S in Cmme, orthorhombic, at 0.5 GPa / HSE06+D3 (remark: without LO-TO splitting) / highest zone-center phonon 776 cm-1 [measured: S (Fddd) at ambient pressure: highest zone-centre phonon = 477 cm⁻¹ (the highest of the modes with A_g symmetry, below 20 K, by vibrational spectroscopy)]
RbKAlF5 (rubidium potassium aluminum fluoride) in Pmmm, orthorhombic, +1.5% shear strain between [010] and [100] / DFT (r2SCAN) / mean distance to the nearest neighbour 2.061 Å / shortest distance from Al to its first shell of neighbours 1.788 Å / longest distance from Al to its first shell of neighbours 1.860 Å
V3AgCu intermetallic in I4mm, tetragonal / DFT-LDA / volume 13.0 Å³/atom
TiCoAgCu intermetallic in P4mm, tetragonal / DFT (r2SCAN) / density of states within about 0.2 eV of the Fermi level 0.856 states/eV per atom / mean Fermi velocity 2.437 10⁵ m/s / Drude plasma energy (mean over directions) 3.769 eV / Drude plasma energy (in the basal plane) 3.907 eV / Drude plasma energy (along c) 3.477 eV / resistivity times mean free path, ρλ (mean over directions) 10.94 10⁻¹⁶ Ω m²
Zr6NiInGa intermetallic in P-6, hexagonal / hybrid DFT (HSE06) / volume 20.7 Å³/atom
orthorhombic LaTaO4 / HISS / calculated band gap 5.73 eV
In2AlGa3As4Sb2 in Cm, monoclinic / DFT (r2SCAN) / mean distance from Ga to its 4 nearest neighbours 2.561 Å / mean distance from Al to its 4 nearest neighbours 2.540 Å
Li2ZnScInSe4S in Cm, monoclinic / r2SCAN0 / calculated band gap 3.86 eV
MgIn2SiN4 in I-42m, tetragonal / DFT (r2SCAN) / density 5.423 g/cm³ / mean distance to the nearest neighbour 1.905 Å / lattice constant a 4.787 Å / lattice constant c 9.035 Å / mean distance from the In site to its 4 nearest neighbours 2.144 Å
Ca2RhN2 (calcium rhodium nitride) in I4/mmm, tetragonal / r2SCAN-L / formation energy -0.73 eV/atom
YLaAl2Si2 in P-3m1, on the lattice of CaLaAl2Si2 / DFT (PBEsol) / resistivity at 300 K 25.9 μΩ cm
AuLiCu2 intermetallic in P4/mmm, tetragonal / hybrid DFT (HSE06) / formation energy -0.21 eV/atom
ordered Sr0.5Ca1.5Cu in P4mm, tetragonal / DFT (r2SCAN) / resistivity from phonons at 300 K (in the basal plane) 19.98 μΩ cm / resistivity from phonons at 300 K (along c) 17.25 μΩ cm / electron-phonon coupling constant λ 0.302 / electrons' mean free path at 300 K 9.081 nm
Rb4OCl2 in I4/mmm, tetragonal / SevenNet-l3i5 (machine-learned potential) / volume 35.6 Å³/atom
Na2CdSTe in P3m1, +1.12% shear strain between [1-100] and [0001] / SOGGA (remark: without LO-TO splitting) / highest zone-center phonon 259 cm-1
Au2AgNiIn2 intermetallic in C2, monoclinic / DFT (r2SCAN) / density of states within about 0.2 eV of the Fermi level 0.402 states/eV per atom
ScNi2Pb in Fm-3m / DFT (r2SCAN) / volume 15.7 Å³/atom
CuZnAs in P63mc, +1.6% biaxial strain in the (11-20) plane / HSE12s / energy relative to the unstrained cell 3.315 meV/atom / mean in-plane stress, positive in tension 1.713 GPa
HfTi4VN6 in P3m1 / PET-OMat-S (machine-learned potential) / elastic constant C44 174.6 GPa / Poisson's ratio (Hill average) 0.261 / longitudinal speed of sound in a polycrystal 8.036 km/s / transverse speed of sound in a polycrystal 4.569 km/s / elastic Debye temperature 705.9 K
Sr4MgCdP2As2 in Pm / DFT (r2SCAN) / volume 28.2 Å³/atom
La2RhSe (lanthanum rhodium selenide) in P4/mmm, tetragonal / mBEEF / formation energy -1.39 eV/atom
Cd3Pd intermetallic in I4/mmm, tetragonal / DFT (r2SCAN) / resistivity times mean free path, ρλ (in the basal plane) 9.323 10⁻¹⁶ Ω m² / resistivity times mean free path, ρλ (along c) 13.21 10⁻¹⁶ Ω m²
Cd2Zn3S3Te2 in Cm / hybrid DFT (HSE06) / mean distance from Cd to its 4 nearest neighbours 2.672 Å
Sr2Sb2O2S3 in C2/m, monoclinic, -1.2% biaxial strain in the (001) plane / MACE-MPA-0 (machine-learned potential) / energy relative to the unstrained cell 1.816 meV/atom / mean in-plane stress, positive in tension -1.087 GPa
Fe2Co intermetallic in I4/mmm, tetragonal / MACE-MPA-0 (machine-learned potential) / volume 11.7 Å³/atom
CaSb2SnO6 in R3, +0.75% shear strain between [1-100] and [0001] / DFT (PBEsol) / calculated smallest direct gap 3.126 eV
V4C3 in Cmmm / DFT (PBEsol) / resistivity at 300 K 24.8 μΩ cm
TiTaSi (titanium tantalum silicide) in P4/nmm, tetragonal / DFT (PBEsol) / volume 16.2 Å³/atom
Mo2Si3C5 in R3m, rhombohedral / SevenNet-l3i5 (machine-learned potential) / elastic constant C44 42.02 GPa / Poisson's ratio (Hill average) 0.350 / longitudinal speed of sound in a polycrystal 8.135 km/s / transverse speed of sound in a polycrystal 3.906 km/s / elastic Debye temperature 580.8 K
rock salt CaSe, +1.5% uniaxial strain along [111] / DFT (r2SCAN) / volume 26.4 Å³/atom
cinnabar-type CdTe in P3121, +1% uniaxial strain along [1-100] / PET-MAD-S 1.6+D3(BJ) (machine-learned potential) / lowest optical phonon at the zone centre (negative if imaginary) 24.20 cm⁻¹
Se2PtS6 in C2/m, monoclinic / r2SCAN+D3(BJ) / highest zone-centre vibration of the computed cell 344.8 cm⁻¹